crystal, symmetry, theory, volume per atom (ML potential) [Å3/atom], E_f (MLIP) [eV atom⁻¹], ΔE above competing phases (ML potential) [meV per atom], experiment
lithium calcium rhodium boride LiCaRh₂B₂, Cmmm, "the learned potential PET-MAD, at its own relaxed structure and not DFT's", 13.69, -0.420, 171, -
lithium bifluoride, Ibam, "the learned potential PET-MAD, at its own relaxed structure and not DFT's", 8.54, -2.391, 56, "LiHF2 (R-3m): formation enthalpy -942.5 kJ/mol, or -2.442 eV/atom (298.15 K, National Bureau of Standards evaluation of thermochemical data)"
scandium fluoride, P6₃/m, "the learned potential PET-MAD, at its own relaxed structure and not DFT's", 10.93, -4.162, 76, "ScF3 (Pm-3m): volume 16.15 Å³/atom (300 K, diffraction), formation enthalpy -1611.7 kJ/mol (298.15 K)"
Li2NiAl2O5, Cm, "the learned potential PET-OMATPES, at its own relaxed structure and not DFT's", 8.11, -2.673, 11, -
mercury gallium selenide, P-42c, "the learned potential PET-MAD, at its own relaxed structure and not DFT's", 26.31, -0.592, 23, -
calcium rhodium platinum boride CaRh₂PtB₂, Cmmm, "the learned potential PET-MAD, at its own relaxed structure and not DFT's", 13.35, -0.691, 26, -
nickel silicide Ni₁₂Si₅, I4/m, "the learned potential PET-OMATPES, at its own relaxed structure and not DFT's", 10.99, -0.476, 7, -
BiB₅O₉, P1, "the learned potential PET-MAD, at its own relaxed structure and not DFT's", 13.70, -2.423, 54, -